DFT results

O1 P2 Si2 (I4/mmm, tetragonal) by PBE → density 2.293 g/cm³, mean distance to the nearest neighbour 1.928 Å, lattice constant a 4.410 Å, lattice constant c 9.988 Å, mean distance from the P site to its 4 nearest neighbours 2.367 Å
omeiite (OsAs2) (Pnnm) by PBEsol → density 11.20 g/cm³, mean distance to the nearest neighbour 2.439 Å, lattice constant a 5.421 Å, lattice constant b 6.187 Å, lattice constant c 3.007 Å, mean distance from the As site to its 6 nearest neighbours 2.651 Å; vs measured: density = 11.19 g/cm³ (marcasite, from X-ray cell), a = 5.412, b = 6.19, c = 3.013 Å (on the paper's own axes)
Ga1 Mg1 N4 Sn1 Y1 (Pm, monoclinic) by PBEsol → density 5.244 g/cm³, mean distance to the nearest neighbour 2.042 Å, lattice constant a 5.416 Å, lattice constant b 3.435 Å, lattice constant c 6.088 Å, β of the conventional cell 90.04 °
Ga1 Hg1 Se2 (I-42m, tetragonal) by PBE → density 6.877 g/cm³, mean distance to the nearest neighbour 2.625 Å, lattice constant a 6.903 Å, lattice constant c 8.680 Å, mean distance from the Hg site to its first shell of neighbours 3.141 Å
Cd1 O2 Zn1 (R3m, rhombohedral) by PBE → density 5.962 g/cm³, mean distance to the nearest neighbour 2.049 Å, lattice constant a 3.428 Å, lattice constant c 17.23 Å, mean distance from the O site to its 4 nearest neighbours 2.122 Å
paraelectric lithium niobate by PBE → density 4.526 g/cm³, mean distance to the nearest neighbour 1.989 Å, lattice constant a 5.222 Å, lattice constant c 13.78 Å, shortest distance from Nb to another atom 1.995 Å; vs measured: a = 5.138, c = 13.499 Å (diffraction); LiNbO3 (R3c): density = 4.644 g/cm³ (single crystal, congruent composition)
Bi1 Ga1 H6 (Fm-3m, cubic) by PBEsol → density 4.257 g/cm³, mean distance to the nearest neighbour 1.784 Å, lattice constant a 7.630 Å, mean distance from the Ga site to its 6 nearest neighbours 1.743 Å
N8 Pb1 Si5 (Pm, monoclinic) by PBEsol → density 4.785 g/cm³, mean distance to the nearest neighbour 1.765 Å, lattice constant a 7.664 Å, lattice constant b 2.998 Å, lattice constant c 7.876 Å, β of the conventional cell 118.2 °
Mn1 Ni1 O2 (P4/mmm, tetragonal) by PBEsol → density 6.447 g/cm³, mean distance to the nearest neighbour 2.073 Å, lattice constant a 3.008 Å, lattice constant c 4.146 Å, mean distance from the Mn site to its 6 nearest neighbours 2.109 Å
trigonal Sb4GeTe7 by r2SCAN+rVV10 → density 6.314 g/cm³, mean distance to the nearest neighbour 3.010 Å, lattice constant a 4.275 Å, lattice constant c 24.14 Å, mean distance from the Sb site to its 6 nearest neighbours 3.087 Å; vs measured: density = 6.503 g/cm³ (trigonal, calculated from lattice parameters), a = 4.21, c = 23.65 Å (hexagonal)
Ca1 Ga6 (Pm-3m, cubic) by r2SCAN → density 3.719 g/cm³, mean distance to the nearest neighbour 2.596 Å, lattice constant a 5.893 Å, mean distance from the Ga site to its 5 nearest neighbours 2.490 Å
CdIn2S4 (cadmium indium sulfide) (Fd-3m, cubic) by PBEsol → density 4.905 g/cm³, mean distance to the nearest neighbour 2.547 Å, lattice constant a 10.84 Å, mean distance from the Cd site to its 4 nearest neighbours 2.521 Å; vs measured: density = 5 g/cm³, a = 10.797 Å (spinel)